{"formula": "trigonal Se", "sg": "P3_121", "case": "biaxially strained by +1.6% in the (11-20) plane", "xc": "MACE-MPA-0+D3(BJ) (machine-learned potential)", "average volume per atom [Å^3/atom]": 29, "measured": "unstrained Se (P3121): volume = 26.10 Å³/atom (diffraction)"}
{"formula": "MoCuAl", "sg": "Imma", "xc": "MACE-MPA-0 (machine-learned potential)", "average volume per atom [Å^3/atom]": 14}
{"formula": "TiV2MoO6", "sg": "R3", "case": "biaxially strained by +2.4% in the (11-20) plane", "xc": "PBEsol", "average volume per atom [Å^3/atom]": 10}
{"formula": "Gd2Co5IrPt4", "sg": "Immm", "xc": "MACE-MPA-0 (machine-learned potential)", "average volume per atom [Å^3/atom]": 16}
{"formula": "Ca2N2F", "sg": "C2/c", "case": "biaxially strained by -1% in the (001) plane", "xc": "PBEsol", "average volume per atom [Å^3/atom]": 14}
{"formula": "TiRuRh2", "sg": "P4/mmm", "xc": "HSE06", "average volume per atom [Å^3/atom]": 14}
{"formula": "Cu2ZrP2", "sg": "P-3m1", "xc": "PET-OMAD-S (machine-learned potential)", "average volume per atom [Å^3/atom]": 15}
{"formula": "In3Ga3N5As", "sg": "P3m1", "xc": "r2SCAN", "average volume per atom [Å^3/atom]": 15}
{"formula": "Bi2InTe2Se2Cl", "sg": "Cm", "xc": "PBEsol", "average volume per atom [Å^3/atom]": 28}
{"formula": "Ag2SiSe3", "sg": "P21/c", "xc": "PBEsol", "average volume per atom [Å^3/atom]": 23}
{"formula": "CdHgS2", "sg": "I-42d", "xc": "PET-OMAD-S (machine-learned potential)", "average volume per atom [Å^3/atom]": 25}
{"formula": "Ba2AgP", "sg": "R-3m", "xc": "r2SCAN", "average volume per atom [Å^3/atom]": 39}
{"formula": "WTiSe3Te", "sg": "P3m1", "case": "biaxially strained by -1.5% in the (0001) plane", "xc": "rev-vdW-DF2", "average volume per atom [Å^3/atom]": 22}
{"formula": "PdTe2", "sg": "P-3m1", "xc": "HSE06", "average volume per atom [Å^3/atom]": 24, "measured": "volume = 23.90 Å³/atom (113 K, diffraction)"}
{"formula": "Ti4Zr4Bi3Sb", "sg": "Amm2", "xc": "HSEsol", "average volume per atom [Å^3/atom]": 21}
{"formula": "Ta4WV", "sg": "P4/mmm", "xc": "HSEsol", "average volume per atom [Å^3/atom]": 17}